First-principles data

formula	symmetry	system	theory	result	experiment
ScS (scandium monosulfide)	P-6m2, hexagonal	-	SOGGA	V/N 17 Å³/atom	ScS (Fm-3m): volume = 17.23 Å³/atom (diffraction)
K2Cd2F4BrCl	I4mm, tetragonal	-	GGA-PBEsol	E_f -2.1 eV/atom	-
TaAgCo4	F-43m, cubic	on the lattice of TaRhCo4	GGA-PBEsol	nearest-neighbor distance averaged over all atoms 2.461 Å; mean distance between the silver site and the 16 closest atoms 2.761 Å	-
AgGaSe2 (silver gallium selenide)	I-42d, tetragonal	on the lattice of AgGaS2	SOGGA	computed band gap 0.7 eV	unstrained AgGaSe2 (I-42d): band gap = 1.8 eV (powder, optical band gap)
Ba2PdO4	Cmmm, orthorhombic	-	HSE	ρ_calc 5.524 g/cm^3; nearest-neighbor distance averaged over all atoms 2.221 Å; lattice parameter a 7.969 Å; length of lattice vector b 9.985 Å; cell length c 3.363 Å; mean distance between the barium site and the 6 closest atoms 2.632 Å	-
Cd2Ge2PSbAs2	C2, monoclinic	-	r²SCAN	max. Γ phonon freq. (computed cell) 349.4 1/cm	-
CdSnSeO6	P312, trigonal	-	r²SCAN	lowest zone-center optical phonon frequency (negative if imaginary) 109.1 1/cm	-
Ni4In7Sn	P-43m	-	SCAN	E_f -0.2 eV/atom	-